Computed values

DFT (LDA) run on Sr₂CaBN₃ (P4/mmm) (remark: doubtful) finished: directionally averaged hole effective mass (harmonic mean) = 0.612 m_e
DFT-PBEsol run on Sr2Mn3As2O2 (I4/mmm) finished: lattice parameter a = 3.899 Å, lattice parameter c = 18.43 Å, density = 6.188 g/cm3, ⟨dNN⟩ = 2.285 Å, shortest nearest-neighbor distance = 1.949 Å; vs observed: a = 4.141, c = 18.822 Å (300 K, neutron powder diffraction)
vdW-DF3-opt1 run on Pd₅Au₂Zn₂(001) (C2/m), 11.3 Å thin film finished: electronic DOS in a window of about ±0.2 eV centered on the Fermi energy = 0.611 states/eV per atom
DFT (r2SCAN) run on Hf₂Ti₂Se₇Te, neutral vacant Ti site (Va_{Ti}) (next to 5 Se and 1 Te) in a sheet, cell size N_atoms = 36 finished: geometric thickness (center to center of the outermost atoms) = 3.546 Å, mean outward displacement of first-shell atoms from the defect site = -0.235 Å, largest displacement of a host atom = 2.244 Å
DFT (r2SCAN) run on CaLaZnIn, (110)-cut slab, thickness ≈ 8 Å, Sr substituted for the outermost Ca finished: work function φ = 3.1 eV
WC run on Ti₃GaAl₂, (100)-cut slab, thickness ≈ 8 Å, indexed as {112} in the underlying tetragonal cell, Sn substituted for the outermost Al finished: electronic DOS in a window of about ±0.2 eV centered on the Fermi energy = 0.977 states/eV per atom
DFT (LDA) run on indium(I) sulfide (R3̄m), neutral vacant S site (Va_{S}), In-rich limit, 24-atom supercell (remark: doubtful: it includes the strain energy of another functional's geometry) finished: defect formation enthalpy ΔHf = 0.8 eV
BLYP run on La3Ni3Au3Sn5Sb (P1), close pair finished: electronic DOS in a window of about ±0.4 eV centered on the Fermi energy = 0.437 states/eV per atom